First-principles data

Within DFT-PBE, In [Im-3m] is found to have an a-axis lattice constant of 3.814 Å, a density ρ of 6.872 g/cm3, a mean distance to the closest neighbouring atom of 3.303 Å and an average distance between In and its 8 nearest neighbours of 3.303 Å. Experiment gives In (face-centred tetragonal, I4/mmm) a density of 7.29 g/cm³ (293 K, X-ray diffraction). Within DFT-PBEsol, Ta substituting for Nb in δ′-NbN [P63/mmc] (5.56% Ta) is found to have an a-axis lattice constant of 2.958 Å, a lattice parameter c of 5.512 Å, an avg. dopant–NN distance (6 neighbors) of 2.180 Å and a relative change in volume per atom of 0.002 %. Within DFT-PBE, a Mn dopant on a Co site (Mn(Co)) (6-fold site) in Co3S4 [Fd-3m, cubic] (with 8.33% manganese) (remark: doubtful) is found to have an a-axis lattice constant of 9.330 Å, an avg. dopant–NN distance (6 neighbors) of 2.326 Å and a relative change in volume per atom of 1.207 %. Within DFT-PBE, Ba2TiMnSb4 [I-4m2] (remark: doubtful) is found to have an a-axis lattice constant of 4.449 Å, a lattice parameter c of 24.89 Å, a density ρ of 5.828 g/cm3, a mean distance to the closest neighbouring atom of 3.056 Å and a shortest nearest-neighbor distance of 2.759 Å. Mo4Ge5Si3 [Pm] was studied in DFT-PBEsol, where its a-axis lattice constant equals 6.231 Å, its unit-cell edge length b equals 3.381 Å, its lattice parameter c equals 8.506 Å and its conventional unit cell angle β equals 90.16 deg. Within DFT-PBEsol, ordered In0.5Ga0.5N [Cm, monoclinic] is found to have an a-axis lattice constant of 12.37 Å, a unit-cell edge length b of 3.344 Å, a lattice parameter c of 8.011 Å and a conventional unit cell angle β of 105.1 deg. Within DFT-PBEsol, a vanadium dopant on a Nb site in TiNbCo4 [F-43m, cubic] (on 1 of 4 sublattice sites) is found to have an a-axis lattice constant of 6.585 Å, an avg. dopant–NN distance (16 neighbors) of 2.730 Å and a relative change in volume per atom of -1.161 %. A Ge dopant on an Al site (Ge(Al)) in CoAgAl2 [P4/mmm, tetragonal] (ε_biaxial = -2.4%, strain plane (001) in the ordered-cell basis, Ge doping level 12.5%) was studied in DFT-PBEsol, where its a-axis lattice constant equals 2.786 Å, its lattice parameter c equals 7.035 Å, its avg. dopant–NN distance (4 neighbors) equals 2.400 Å and its relative change in volume per atom equals 1.172 %. CoPtNiAl3 [C2/m] was studied in DFT-PBE, where its a-axis lattice constant equals 8.202 Å, its unit-cell edge length b equals 6.193 Å, its lattice parameter c equals 6.464 Å, its density ρ equals 8.431 g/cm3, its mean distance to the closest neighbouring atom equals 2.504 Å and its conventional unit cell angle β equals 109.2 deg. A F dopant on an O site (F(O)) (site 2 of 4) in CaZn3O4 [R3m, rhombohedral] (with 25% fluorine) was studied in DFT-r2SCAN, where its a-axis lattice constant equals 3.405 Å, its lattice parameter c equals 33.52 Å, its avg. dopant–NN distance (4 neighbors) equals 2.167 Å and its relative change in volume per atom equals 7.328 %. ordered SnS1.5Se0.5 [Imm2, orthorhombic] was studied in DFT-PBE, where its a-axis lattice constant equals 7.497 Å, its unit-cell edge length b equals 7.614 Å and its lattice parameter c equals 10.66 Å. Within DFT-PBEsol, Tl3VS4 [I-43m, cubic] is found to have an a-axis lattice constant of 7.431 Å. In experiments on Tl3VS4 (I-43m), a = 7.497 Å (cubic). Within PBE+D3(BJ), an I dopant on a Te site (I(Te)) in PtSTe [P3m1, trigonal] (on 1 of 9 sublattice sites) is found to have an a-axis lattice constant of 3.842 Å, a lattice parameter c of 4.759 Å, an avg. dopant–NN distance (3 neighbors) of 2.696 Å and a relative change in volume per atom of 0.781 %. Within DFT-PBEsol, a C dopant on an As site (C(As)) (site 1 of 2) in Nb3AsP2 [Cm, monoclinic] (with 16.7% carbon) is found to have an a-axis lattice constant of 15.13 Å, a unit-cell edge length b of 3.328 Å, a lattice parameter c of 10.03 Å, an avg. dopant–NN distance (6 neighbors) of 2.396 Å and a relative change in volume per atom of -1.948 %. An Au dopant on a Pb site (Au(Pb)) in α-PbF2 [Pnma, orthorhombic] (on 1 of 8 sublattice sites) was studied in DFT-PBE, where its a-axis lattice constant equals 6.655 Å, its unit-cell edge length b equals 3.872 Å, its lattice parameter c equals 7.872 Å, its avg. dopant–NN distance (7 neighbors) equals 2.555 Å and its relative change in volume per atom equals -0.002 %. Within DFT-PBE, a Fe dopant on a Ni site (Fe(Ni)) in NiCu [P-6m2, hexagonal] (on 1 of 18 sublattice sites) is found to have an a-axis lattice constant of 2.511 Å, a lattice parameter c of 4.175 Å, an avg. dopant–NN distance (12 neighbors) of 2.532 Å and a relative change in volume per atom of 0.414 %. GeSSe [P3m1, trigonal] was studied in PBE+D3(BJ), where its a-axis lattice constant equals 3.509 Å, its lattice parameter c equals 5.820 Å, its density ρ equals 4.915 g/cm3, its mean distance to the closest neighbouring atom equals 2.479 Å and its mean interlayer distance equals 5.820 Å. When GeSSe (β) is measured, the density is 3.6 g/cm³ (phase obtained by shock compression). Within PBE+D3(BJ), ordered Hf0.5Ti0.5SSe [P2/m, monoclinic] is found to have an a-axis lattice constant of 5.826 Å, a unit-cell edge length b of 3.545 Å, a lattice parameter c of 6.143 Å, a density ρ of 5.870 g/cm3, a mean distance to the closest neighbouring atom of 2.495 Å and a conventional unit cell angle β of 91.14 deg. Within DFT-PBE, CdZnS2 [R3m] is found to have an a-axis lattice constant of 4.004 Å, a lattice parameter c of 19.82 Å, a density ρ of 4.380 g/cm3, a mean distance to the closest neighbouring atom of 2.407 Å and a shortest nearest-neighbor distance of 2.346 Å. Within PBE+D3(BJ), Td-WSe2 [Pmn21] is found to have an a-axis lattice constant of 3.286 Å, a unit-cell edge length b of 5.902 Å, a lattice parameter c of 12.60 Å, a density ρ of 9.291 g/cm3, a mean distance to the closest neighbouring atom of 2.546 Å and a mean interlayer distance of 6.301 Å. In the lab, WSe2 (P63/mmc) shows a density of 9.32 g/cm³. Within DFT-PBE, InGa2PAs2 [P3m1] is found to have an a-axis lattice constant of 4.108 Å and a lattice parameter c of 10.12 Å. Within DFT-PBEsol, CaPd2As2 [I4/mmm, tetragonal] is found to have an a-axis lattice constant of 4.286 Å, a lattice parameter c of 10.14 Å, a density ρ of 7.180 g/cm3, a mean distance to the closest neighbouring atom of 2.640 Å and a shortest nearest-neighbor distance of 2.455 Å. Experiment gives it a = 4.282, c = 10.088 Å (ThCr2Si2-type, collapsed tetragonal, powder XRD). Within DFT-PBE, a Cu dopant on a Mn site (Cu(Mn)) (next to 4 Ni and 8 Pd) in Mn2Pd3Ni3 [P-4m2, tetragonal] (on 1 of 8 sublattice sites) is found to have an a-axis lattice constant of 3.743 Å, a lattice parameter c of 7.576 Å, an avg. dopant–NN distance (12 neighbors) of 2.690 Å and a relative change in volume per atom of -0.334 %. ordered TiMo0.5W0.5H [Cm, monoclinic] was studied in DFT-PBEsol, where its a-axis lattice constant equals 4.574 Å, its unit-cell edge length b equals 3.216 Å and its lattice parameter c equals 9.131 Å.